Computed values

Compound & Symmetry & Functional & Volume [Å³/atom] & expt. \\
\hline
HfAu$_{6}$Al & C2/m & DFT-r2SCAN & 17.4 & - \\
Nb$_{2}$RhIr$_{5}$ & Pbam & DFT-r2SCAN & 14.8 & - \\
Co$_{13}$Ir$_{2}$ & P$\bar{1}$ & DFT-r2SCAN & 11.5 & - \\
Cu9Ag & Cmmm & DFT-r2SCAN & 12.0 & - \\
ZrAu$_{2}$ & P6/mmm & DFT-r2SCAN & 18.5 & - \\
Tl2CuSnBr5 & Cmc21 & r2SCAN+rVV10 & 30.1 & - \\
Ce$_{2}$MgPd$_{3}$Si$_{4}$ & P$\bar{4}$m2 & DFT-r2SCAN & 18.5 & - \\
Sr$_{3}$MgSn$_{6}$ & R$\bar{3}$c & DFT-r2SCAN & 30.5 & - \\
Sc$_{3}$Mg$_{2}$In & P4/mmm & DFT-r2SCAN & 22.9 & - \\
Nd$_{2}$Re$_{3}$Si$_{5}$ & P4/mnc & DFT-r2SCAN & 17.3 & volume 17.10 Å³/atom (diffraction) \\
Rb$_{2}$CdNp$_{3}$O$_{12}$ & C2/c & DFT-r2SCAN & 18.5 & - \\
Hf6Co2N & P21/c & DFT-r2SCAN & 17.3 & - \\